Calculated properties

Q: What does r2SCAN+U+rVV10 give for SnVO4 (I41md)?
A: The formation energy is -2.19 eV per atom.

Q: What does r2SCAN+rVV10 give for Li2NiOF2 (I4/mmm)?
A: The formation energy is -2.46 eV per atom.

Task: estimate the DFT-r2SCAN result for PdBe₃ (#139).
Answer: formation energy -0.31 eV per atom

Q: What does DFT-r2SCAN give for Tb₁₆FeP₁₅ (#229)?
A: The formation energy is -1.70 eV per atom.

Q: What does DFT-r2SCAN give for Ru₅Pt (#65)?
A: The formation energy is 0.06 eV per atom.

Task: estimate the DFT-r2SCAN result for Y₃₁NbAg₃₂ (#229).
Answer: formation energy -0.29 eV per atom

Task: estimate the DFT-r2SCAN result for Gd11ScAl20O48 (F222).
Answer: formation energy -3.51 eV per atom

Task: estimate the DFT-HSE06 result for ScAsO₄ (#13) (nonmagnetic calculation).
Answer: formation energy -2.27 eV per atom

Q: What does r2SCAN+rVV10 give for PtSbS (#198)?
A: The formation energy is -0.47 eV per atom.

Task: estimate the DFT-HSE06 result for Ba₄AgGa₅Se₁₂ (#81).
Answer: formation energy -1.32 eV per atom

Q: What does r2SCAN+rVV10 give for Mg₂NiZn₃ (#166)?
A: The formation energy is -0.24 eV per atom.

Q: What does DFT-r2SCAN give for theta-TaN?
A: The formation energy is -1.34 eV per atom.
As measured, TaN (phase not stated) has a formation enthalpy of -58.2 kcal/mol (298 K).

Q: What does DFT-r2SCAN give for U₂Rh₃Ge₅ (#36)?
A: The formation energy is -0.60 eV per atom.

Task: estimate the DFT-r2SCAN result for Heusler Co₂MnSi (#225).
Answer: formation energy -0.49 eV per atom
Measurements on it find a formation enthalpy of -169.6 kJ/mol (powder, 298 K, high-temperature direct synthesis calorimetry).

Q: What does DFT-r2SCAN give for Np₃Ni₈Zn (#166)?
A: The formation energy is -0.26 eV per atom.

Task: estimate the r2SCAN+U result for FeSn(BO₃)₂ (#148).
Answer: formation energy -2.26 eV per atom

Task: estimate the DFT-r2SCAN result for ZrTiIr (#74).
Answer: formation energy -0.84 eV per atom

Q: What does optB86b-vdW give for ZnBeSi₂N₄ (#82)?
A: The formation energy is -1.10 eV per atom.

Task: estimate the DFT-r2SCAN result for Ca3Mg4Ga4 (Immm).
Answer: formation energy -0.37 eV per atom

Task: estimate the r2SCAN+U result for Ba₂MnTiO₅ (#46).
Answer: formation energy -2.96 eV per atom

Task: estimate the DFT-r2SCAN result for Tb₃Si₂S₈I (#15).
Answer: formation energy -1.64 eV per atom

Q: What does r2SCAN+rVV10 give for HgInAlSe₄ (#82)?
A: The formation energy is -0.69 eV per atom.

Task: estimate the DFT-r2SCAN result for Li₂MnSiS₄ (#82).
Answer: formation energy -1.20 eV per atom

Q: What does HSE06+D3 give for SrAl₂Te₄ (#97)?
A: The formation energy is -0.96 eV per atom.

Task: estimate the DFT-r2SCAN result for Y₄ScSi₂B₈ (#127).
Answer: formation energy -0.78 eV per atom

Task: estimate the DFT-r2SCAN result for SrAuSn₃ (#107).
Answer: formation energy -0.44 eV per atom

Task: estimate the DFT-r2SCAN result for Tc₅Co₂ (#166).
Answer: formation energy 0.16 eV per atom

Task: estimate the DFT (LDA) result for Mo₅GeB₂ (#140).
Answer: formation energy -0.34 eV per atom

Task: estimate the DFT-r2SCAN result for NbFeGe (#189).
Answer: formation energy -0.35 eV per atom

Task: estimate the r2SCAN+rVV10 result for Na₂BaTa₂O₇ (#139).
Answer: formation energy -2.99 eV per atom

Task: estimate the DFT-PBEsol result for V₃CAs (#63).
Answer: formation energy -0.60 eV per atom

Q: What does DFT-r2SCAN give for CaV₂O₆ (#12)?
A: The formation energy is -2.81 eV per atom.
In experiments on it, the formation enthalpy is -2329 kJ/mol (298 K, Kubaschewski's thermochemical tables).